In experiments on GeSe (Pnma), the volume is 22.91 Å³/atom (diffraction). Within rev-vdW-DF2, GeSe (germanium selenide) [Imm2] is found to have an atomic volume of 23 Å^3/atom.